DFT results

Task: estimate the DFT-PBEsol result for Fe6PdNi (P4/mmm).
Answer: volume per atom 11.7 Å^3/atom

Q: What does rev-vdW-DF2 give for Ge2SSe (P21/m)?
A: The volume per atom is 22.2 Å^3/atom.

Task: estimate the DFT-PBEsol result for lithium orthoantimonate (Li3SbO4) (I4/mmm, tetragonal).
Answer: volume per atom 9.2 Å^3/atom
Experiment gives Li3SbO4 (P2/c) a volume of 9.49 Å³/atom (293 K, diffraction).

Task: estimate the DFT-r2SCAN result for TiNbRu4Al2 (R-3m, rhombohedral) ((0001) in-plane biaxial strain of +1%).
Answer: volume per atom 14.4 Å^3/atom

Task: estimate the DFT-r2SCAN result for selenium (Se) (C2/m, monoclinic) (at a pressure of 4.5 GPa).
Answer: volume per atom 21.4 Å^3/atom
In the lab, Se (P21/c) at ambient pressure shows a volume of 28.47 Å³/atom (173 K, diffraction).

Q: What does WC give for Ba2LaTaO6 (Pmm2) (at 8 GPa)?
A: The volume per atom is 15.9 Å^3/atom.

Task: estimate the DFT-PBE result for ZrTi2NbSi8 (Pm, monoclinic) (uniaxially strained by -1% along [100]).
Answer: volume per atom 15.1 Å^3/atom

Task: estimate the GFN1-xTB (tight binding) result for AlB3As4 (Imm2) (remark: doubtful: it relaxed to a cell whose proportions differ from the given one's by over 8%).
Answer: volume per atom 16.7 Å^3/atom

Q: What does r2SCAN+rVV10 give for WPtS2Se2 (C2/m, monoclinic)?
A: The volume per atom is 20.6 Å^3/atom.

Q: What does PBE+U give for K4NiV2O6 (C2/m, monoclinic)?
A: The volume per atom is 18.8 Å^3/atom.

Q: What does PBE+U give for CsTmCrO4 (Imm2, orthorhombic)?
A: The volume per atom is 22.4 Å^3/atom.

Task: estimate the DFT-PBE result for RuNi3Si8 (Cmmm, orthorhombic).
Answer: volume per atom 13.8 Å^3/atom

Task: estimate the PET-OMAD-S+D3(BJ) (machine-learned potential) result for Sc3Al2N5 (R-3m, rhombohedral).
Answer: volume per atom 9.8 Å^3/atom

Task: estimate the DFT (LDA) result for BaSb2 (P6/mmm, hexagonal).
Answer: volume per atom 34.0 Å^3/atom
As measured, BaSb2 (P21/m) has a volume of 34.73 Å³/atom (293 K, diffraction).

Q: What does PET-OMat-S (machine-learned potential) give for Hf2Zr3CN4 (I4mm)?
A: The volume per atom is 12.1 Å^3/atom.

Task: estimate the PET-OMat-S (machine-learned potential) result for Ba2ScNbO6 (P4/mmm, tetragonal) ((001) in-plane biaxial strain of -3%).
Answer: volume per atom 14.0 Å^3/atom